1. purple plague (AuAl2) [Fm-3m], +1.5% uniaxial strain along [001]: EAM (force field) volume 19.8 Å³ per atom; vs experiment: unstrained AuAl2 (Fm-3m): volume 18.00 Å³/atom (diffraction)
2. tetragonal Mg1 O4 Sn1 Zn2 [P-42m, tetragonal], +1.6% [001] uniaxial strain: PBEsol volume 13.5 Å³ per atom
3. tetragonal Hf1 O8 Si1 Zr2 [I-4, tetragonal], P = 15 GPa: PET-OMAD-S (machine-learned potential) volume 9.9 Å³ per atom
4. beta-copper(I) chloride, +1.5% equibiaxial strain in (0001): PET-OMat-S (machine-learned potential) volume 20.0 Å³ per atom; vs experiment: unstrained CuCl (P63mc): volume 21.25 Å³/atom (diffraction)
5. Sn2Cd2Se3Te [Pmmm], +1.5% biaxial strain in the (001) plane: PBE volume 27.4 Å³ per atom
6. cubic Al (aluminum) [Fm-3m, cubic]: r2SCAN volume 15.9 Å³ per atom; vs experiment: volume 16.60 Å³/atom (diffraction)
7. BiSi3 [Im-3m], -1% biaxial strain in the (001) plane: WC volume 20.2 Å³ per atom
8. orthorhombic Ge1 Sb2 Se1 Te3 [Imm2, orthorhombic], P = 1 GPa: PET-OMat-S (machine-learned potential) volume 31.1 Å³ per atom
9. In4AlSbPAs5 [Cm]: PBEsol volume 27.4 Å³ per atom
10. monoclinic Ge1 Ni2 Pt2 Si3 [Pm, monoclinic], -0.8% equibiaxial strain in (001): PBEsol volume 13.6 Å³ per atom
11. tetragonal Al1 As2 In2 P1 [I-4m2, tetragonal]: PBE+D3(BJ) volume 25.5 Å³ per atom
12. hexagonal As4 Ge3 [P63/m, hexagonal]: PBEsol volume 26.3 Å³ per atom
13. Cd5S2SeTe2 [R3m], +1% biaxial strain in the (0001) plane: MACE-MPA-0 (machine-learned potential) volume 31.6 Å³ per atom
14. tetragonal Al2 O6 Sr1 Zr1 [P4/mmm, tetragonal], P = 6 GPa: PET-MAD-S 1.6+D3(BJ) (machine-learned potential) volume 9.7 Å³ per atom
15. rhombohedral InGaZnO4 (IGZO) [R3m, rhombohedral]: SevenNet-0 (machine-learned potential) volume 12.2 Å³ per atom
16. tetragonal Ge2 Si2 V1 W1 [P4/mmm, tetragonal]: r2SCAN volume 13.9 Å³ per atom
17. orthorhombic Al1 Fe2 In1 Sc4 [Pmmm, orthorhombic], +2.4% equibiaxial strain in (010): PBE volume 18.7 Å³ per atom
18. SnGe4Si7 [Cm], +1.5% uniaxial strain along [010]: PBE volume 22.8 Å³ per atom
19. trigonal Fe1 Pd1 [P-3m1, trigonal]: EAM (force field) volume 13.4 Å³ per atom
20. orthorhombic Mo1 N1 Ti1 [Imma, orthorhombic]: SevenNet-l3i5 (machine-learned potential) volume 12.1 Å³ per atom
21. WO3 [Cmcm], +0.8% biaxial strain in the (010) plane: vdW-DF-cx volume 14.2 Å³ per atom; vs experiment: unstrained WO3 (P21/c): volume 13.22 Å³/atom (diffraction)
22. monoclinic Fe1 Ru1 S4 [P2/m, monoclinic]: r2SCAN volume 14.5 Å³ per atom
23. Al2PAs [R3m]: PET-OMat-S (machine-learned potential) volume 22.2 Å³ per atom
24. CdIn4As4S [R3m], +1.5% biaxial strain in the (10-10) plane: PBEsol volume 28.1 Å³ per atom